Calculated properties

Formula; Space group; Case; Method; Remark; Result; measured
Co2Pt; Cmcm; -; rev-vdW-DF2; -; "density of states within about 0.2 eV of the Fermi energy 1.041 states/eV per atom; DOS spin polarization near EF -68.91 %; largest single-site spin moment (m_max) 1.766 μ_B"; -
RuLaBa2O6; R-3; +1% uniaxial strain along [0001]; r2SCAN+SOC; not the ground state; calculated bandgap 0.96 eV; -
SrBa3SbBr5; Imm2; -; DFT (PBEsol); -; "average high-frequency dielectric constant 4.433; n_avg (long-wavelength limit, mean over directions) 2.106"; -
GaAsO4; C222_1; -; DFT (LDA); -; volume 13.8 Å3/atom; GaAsO4 (P3121): volume 13.61 Å³/atom (173 K, diffraction)
Ge3Si7; R3m; +0.75% biaxial strain in the (0001) plane; DFT (LDA); -; "strain energy 1.484 meV per atom; average of the two in-plane principal stresses (tension taken as positive) 1.505 GPa"; -
Zr4NiGa; I422; -; DFT (r2SCAN); -; volume 19.3 Å3/atom; -
Li4RbCsAsP; Pmm2; -; hybrid DFT (HSE06); -; average distance d_avg from P to the 6 nearest atoms 2.544 Å; -
β-GaSe; -; -; evGW0@r2SCAN; -; calculated bandgap 2.15 eV; band gap 2.0 eV